According to MACE-MPA-0 (machine-learned potential), Ba2YZrO6 in C2/m, monoclinic ((001) plane strained biaxially by -2.4%) has a cell volume per atom of 16.0 Å^3/atom.

At the r2SCAN+D3(BJ) level, Rb4H4TeS3 in Cm, monoclinic shows a cell volume per atom of 25.4 Å^3/atom.

According to LDA, Ca4YScSe6 in C2/m, monoclinic has a cell volume per atom of 22.9 Å^3/atom.

According to CHGNet 0.3.0 (machine-learned potential), Zr5Ru3 in P4/mmm, tetragonal has a cell volume per atom of 19.3 Å^3/atom.

At the PBEsol level, LaPdMnGe2 in I-4m2, tetragonal ((110) plane strained biaxially by +2%) shows a cell volume per atom of 19.1 Å^3/atom.

According to r2SCAN, Mn2PtGe in P4/mmm has a cell volume per atom of 14.9 Å^3/atom.

According to MS0, ordered Sn0.3Si0.7 in I-4m2, tetragonal has a cell volume per atom of 23.9 Å^3/atom.

According to r2SCAN, MgLaNS in P4/mmm, tetragonal has a cell volume per atom of 19.1 Å^3/atom.

According to SCAN+rVV10, NiCu3 in Pm-3m, cubic has a cell volume per atom of 10.9 Å^3/atom.

According to PBEsol, CsK2Br3 in Immm, orthorhombic has a cell volume per atom of 39.2 Å^3/atom.

At the r2SCAN level, H4NF in P63mc, hexagonal (P = 12 GPa) shows a cell volume per atom of 7.2 Å^3/atom. Measurements on H4NF (P63mc) at ambient pressure find a volume of 10.17 Å³/atom (diffraction).

At the MACE-MPA-0 (machine-learned potential) level, Sc2HfS4 in Cmmm, orthorhombic shows a cell volume per atom of 19.7 Å^3/atom.

At the PBEsol level, Co3N in P6322 (+1.5% uniaxial strain along [0001]) shows a cell volume per atom of 9.3 Å^3/atom.

According to PBEsol, ordered Sc0.25Ga0.25Al0.5N in P3m1, trigonal (P = 1.5 GPa) has a cell volume per atom of 11.5 Å^3/atom.

At the HSE06+D3(BJ) level, Pt4S3Se5 in P3m1 (+2% biaxial strain in the (0001) plane) shows a cell volume per atom of 18.4 Å^3/atom.

According to PBEsol, W2GaP in P4mm, tetragonal has a cell volume per atom of 14.4 Å^3/atom.

According to HSE06, Sc3MoRu2 in P4/mmm, tetragonal has a cell volume per atom of 17.1 Å^3/atom.

According to LDA, Hf2Mo2C3N in Pmmm, orthorhombic has a cell volume per atom of 10.9 Å^3/atom.

At the HSE06 level, RhPt3Zn4 in P4/mmm, tetragonal shows a cell volume per atom of 14.0 Å^3/atom.

At the r2SCAN+D3(BJ) level, NaAuF4 in I4/mcm, tetragonal shows a cell volume per atom of 13.4 Å^3/atom. Experiment gives NaAuF4 (I4/mcm) a volume of 13.90 Å³/atom (diffraction).

At the rMS-RPBEl level, V5WC3 in P3m1, trigonal shows a cell volume per atom of 11.1 Å^3/atom.

According to r2SCAN+D3(BJ)-ATM, Ti4Pt4In2BiSb in I-4, tetragonal (under uniaxial strain of +4.5% in the [110] direction) has a cell volume per atom of 20.3 Å^3/atom.

According to MACE-MPA-0 (machine-learned potential), Mg4PdAg in P4/mmm, tetragonal (remark: doubtful: it relaxed to a cell whose proportions differ from the given one's by over 8%) has a cell volume per atom of 18.8 Å^3/atom.

According to SG4, Au4Si in I-42m, tetragonal has a cell volume per atom of 17.4 Å^3/atom.

According to r2SCAN, Ca2C3 in C2/m, monoclinic has a cell volume per atom of 14.6 Å^3/atom.

According to PBEsol, ordered Mg0.5Hg0.5SiP2 in I-4, tetragonal has a cell volume per atom of 20.8 Å^3/atom.

At the r2SCAN level, B2AsP in P-4m2 shows a cell volume per atom of 12.6 Å^3/atom.

According to rVV10, MoWReS5Te in Cm, monoclinic has a cell volume per atom of 20.0 Å^3/atom.

At the rVV10 level, BiSb3S4TeSe in Cm shows a cell volume per atom of 27.7 Å^3/atom.

At the r2SCAN level, ordered Ga0.4Al0.6N in R3m, rhombohedral shows a cell volume per atom of 10.8 Å^3/atom.

According to rVV10, ordered MoS0.5Se0.5Te in R3m, rhombohedral ((0001) plane strained biaxially by +1.2%) has a cell volume per atom of 23.2 Å^3/atom.

At the PBEsol level, LuWN3 in Ama2, orthorhombic shows a cell volume per atom of 14.0 Å^3/atom.